DFT results

TiNbO4 in No. 115 (under an applied pressure of 3 GPa) was studied in HSE06, where its calculated band gap E_g equals 0.00 eV.
Within PBE, chalcopyrite ZnSnP2 in I-42d is found to have a m_h* (harmonic average over directions) of 0.155 m_e.
LuAP (LuAlO3) in No. 161 (+1.6% isotropic strain within the (0001) plane) was studied in LDA, where its calculated band gap E_g equals 4.94 eV.
IrAg3 in No. 58 was studied in PBE, where its density of states within about 0.2 eV of the Fermi energy equals 0.564 states/eV per atom, its electron spin polarization in an energy window around E_F equals 8.39 % and its largest on-site spin moment equals 0.520 Bohr magnetons.
AgAlC2O6 in No. 148 was studied in LDA, where its crystallographic density D_x equals 4.373 g/cm3, its mean nearest-neighbour (NN) spacing equals 1.457 Å, its a equals 4.639 Å, its lattice constant c equals 15.58 Å and its ⟨d_NN⟩ (Ag site, 6-fold coordination) equals 2.410 Å.
Within SevenNet-l3i5 (machine-learned potential), barium monosilicide (BaSi) in No. 63 (under an applied pressure of 1 GPa) (remark: without LO-TO splitting) is found to have a highest-frequency Γ mode without LO–TO splitting of 266 cm-1.
rocksalt boron phosphide was studied in PW91, where its density of states within about 0.2 eV of the Fermi energy equals 0.370 states/eV per atom and its Fermi-surface average of v_F equals 11.12 10⁵ m/s.
ordered Hf0.25Zr0.75O2 in No. 115 (+3% isotropic strain within the (001) plane) was studied in HSE06@PBE, where its calculated band gap E_g equals 5.55 eV.
HgInO2 in No. 99 was studied in PBE+D3(BJ) (remark: doubtful), where its Fermi-surface average of v_F equals 4.475 10⁵ m/s.
fluorite-type AuIn2 (-1% isotropic strain within the (001) plane) was studied in MACE-MPA-0 (machine-learned potential), where its ΔE vs. the undeformed cell equals 1.128 meV per atom and its average in-plane stress (tensile positive) equals -0.728 GPa.
In experiments on unstrained BaSe (cubic, Fm-3m), the density is 5.02 g/cm³ (298 K). Within PBEsol, rocksalt barium selenide in No. 225 (-0.75% isotropic strain within the (001) plane) is found to have a crystallographic density D_x of 5.112 g/cm3, a mean nearest-neighbour (NN) spacing of 3.265 Å, a d_min(Se–first shell) of 3.265 Å, a maximum distance from Se to its first-shell neighbors of 3.296 Å and a relative change in the (001) interplanar spacing of 0.210 %.
Within HSE06@PBE, Sn2PtS3Se3 in No. 8 (+0.8% isotropic strain within the (001) plane) is found to have a calculated band gap E_g of 1.55 eV.
Within PBE+SOC, GeSiO4 in F-43m is found to have an electron effective mass m* of 0.49 m_e.
YNi4B in No. 191 (+3.6% biaxial strain parallel to (10-10), zero out-of-plane strain) was studied in r2SCAN, where its mean nearest-neighbour (NN) spacing equals 2.271 Å, its d_min(B–first shell) equals 2.045 Å and its maximum distance from B to its first-shell neighbors equals 2.069 Å.
WSiC2 in No. 160 (+2.25% axial strain along [0001] at fixed cross-section) was studied in PBEsol, where its calculated band gap E_g equals 0.00 eV.
As measured, unstrained Fe2TiO5 (Cmcm) has a volume of 11.32 Å³/atom (diffraction). pseudobrookite ferric titanate (+1.5% isotropic strain within the (100) plane) was studied in rigid-ion Morse (force field), where its V/N equals 11.2 Å3/atom.
Experimentally, unstrained CoAl (Pm-3m) has a band gap of 0 eV (metallic, no gap). B2 cobalt aluminide (same cell size and shape as CoFe) was studied in r2SCAN+rVV10, where its calculated band gap E_g equals 0.00 eV.
Within PBEsol, ordered Re3Sn0.5Ge0.5C in No. 123 is found to have an a of 4.089 Å, a lattice constant c of 8.183 Å, a crystallographic density D_x of 16.17 g/cm3 and a mean nearest-neighbour (NN) spacing of 2.209 Å.
Within r2SCAN, SnZrO3 in No. 221 (under an applied pressure of 5 GPa) is found to have a K_0 of 191 GPa.
Within PBE0, Ge2BiSbTe5 in No. 1 (P1-ordered, unlike-pair fraction 44%) is found to have a calculated band gap E_g of 1.01 eV.
Within PBE+D3(BJ), Mg2ZnO3 in No. 164 (+2% isotropic strain within the (0001) plane) is found to have an electron effective mass m* of 0.29 m_e.
Within PBE, Al8P2N3Sb3 in No. 156 is found to have an E_f of -0.28 eV/atom.
Within PBE, RuFe2Ni in No. 123 (under an applied pressure of 20 GPa) is found to have a magnetization M of 1.22 μB/atom.
Zr3CN2 in No. 12 was studied in PBE, where its calculated band gap E_g equals 0.00 eV.